First-principles data

We ran HSE06@PBE on Mg₂Cd₃Hg₃Se₈ (magnesium cadmium mercury selenide) in P222 and found that its calculated bandgap energy is 1.24 eV. When CaO₂ (calcium oxide) in I4/mmm is calculated with PBE0, the calculated bandgap energy is 5.79 eV. When La₃ScO₆ (lanthanum scandium oxide) in R3 is calculated with DFT (PBEsol), the calculated bandgap energy is 3.61 eV. We ran PBE0@PBE on MgSn₃O₄ (magnesium tin oxide) in Cm and found that its calculated bandgap energy is 2.50 eV. We ran rev-vdW-DF2 on ZrBr₄ (zirconium bromide) in P2/c and found that its calculated bandgap energy is 2.69 eV. When B₄N₂AsP in P1 (-1% uniaxial strain along [001]) is calculated with DFT (PBE), the calculated bandgap energy is 0.00 eV. When Na2Mg3Te4 in P-43m is calculated with WC, the calculated bandgap energy is 2.05 eV. We ran LDA+SOC on BiScO₃ (bismuth scandium oxide) in R3c (-1.5% biaxial strain in the (0001) plane) and found that its calculated bandgap energy is 2.68 eV. When Pb₆S₅Se in C2/m (at 4 GPa) is calculated with DFT (PBE), the calculated bandgap energy is 0.19 eV. We ran PBE0 on Na₄HgAs₂ (sodium mercury arsenide) in R-3m and found that its calculated bandgap energy is 1.83 eV. We ran HSE06@PBE on ZrHfSrBaO₆ in F-43m and found that its calculated bandgap energy is 5.27 eV. We ran HSE06@PBE on M'-YTaO4 in P2/c (started as P2/c) and found that its calculated bandgap energy is 5.93 eV. Experimentally, it has an optical gap of 5.1 eV (at an unstated temperature, from absorption and luminescence, on a powder).